DFT results

Task: estimate the SevenNet-l3i5 (machine-learned potential) result for Mg2YNi (Cmcm).
Answer: cell volume per atom 20.6 Å^3/atom

Q: What does r2SCAN+SOC give for Ba2ZnIn (Fm-3m)?
A: The cell volume per atom is 36.7 Å^3/atom.

Task: estimate the HSE06 hybrid DFT result for Al2Ga3NP4 (C2).
Answer: cell volume per atom 18.0 Å^3/atom

Task: estimate the MACE-MPA-0 (machine-learned potential) result for KTlO (C2/m).
Answer: cell volume per atom 24.4 Å^3/atom
Experimentally, it has a volume of 23.41 Å³/atom (diffraction).

Q: What does DFT (PBEsol) give for Fe3CoNi2Ge3 (Amm2)?
A: The cell volume per atom is 12.1 Å^3/atom.

Task: estimate the SevenNet-0 (machine-learned potential) result for Sc3TiCo16Au4 (P-43m).
Answer: cell volume per atom 13.4 Å^3/atom

Q: What does DFT (PBEsol) give for MgZn3Se2TeS (Cm)?
A: The cell volume per atom is 23.8 Å^3/atom.

Task: estimate the HSE06 hybrid DFT result for Ag2AlGaS4 (C2).
Answer: cell volume per atom 21.5 Å^3/atom

Task: estimate the r2SCAN meta-GGA result for HfZrO4 (P4/nbm).
Answer: cell volume per atom 11.1 Å^3/atom

Q: What does PET-MAD-S 1.6 (machine-learned potential) give for InAlPSb (P3m1)?
A: The cell volume per atom is 27.5 Å^3/atom.

Task: estimate the r2SCAN+D3(BJ) result for BeZnS2 (Pna21).
Answer: cell volume per atom 16.6 Å^3/atom

Q: What does DFT (PBEsol) give for LaPd4Pt2Sb (P-4m2)?
A: The cell volume per atom is 17.0 Å^3/atom.

Task: estimate the DFT (PBEsol) result for ZrTi6Sn2Si2 (R3m).
Answer: cell volume per atom 17.2 Å^3/atom

Task: estimate the DFT (PBEsol) result for LiFeN (Pmn21).
Answer: cell volume per atom 9.3 Å^3/atom

Task: estimate the r2SCAN meta-GGA result for Ta2Ru5Rh (Amm2).
Answer: cell volume per atom 14.5 Å^3/atom

Q: What does r2SCAN meta-GGA give for BaCuSn (C2/m)?
A: The cell volume per atom is 29.9 Å^3/atom.

Q: What does rev-vdW-DF2 give for SnSSe (Pmc21)?
A: The cell volume per atom is 24.7 Å^3/atom.

Task: estimate the MACE-MPA-0 (machine-learned potential) result for Co3Ag2Cu2 (I4mm).
Answer: cell volume per atom 13.4 Å^3/atom

Q: What does DFT (PBEsol) give for Ca4Fe4P4CN3 (I4mm)?
A: The cell volume per atom is 13.3 Å^3/atom.

Q: What does BEEF-vdW give for Zr6N (P-31m)?
A: The cell volume per atom is 20.7 Å^3/atom.

Task: estimate the r2SCAN meta-GGA result for Na3TaTe4 (R3m).
Answer: cell volume per atom 32.6 Å^3/atom

Q: What does HISS give for Cd3Al2GaBi3Te3 (Cm)?
A: The cell volume per atom is 33.0 Å^3/atom.

Q: What does r2SCAN+D3(BJ) give for La2PbI2 (R-3m)?
A: The cell volume per atom is 40.7 Å^3/atom.

Q: What does DFT (PBEsol) give for MgCu2SiTe4 (Pmn21)?
A: The cell volume per atom is 27.2 Å^3/atom.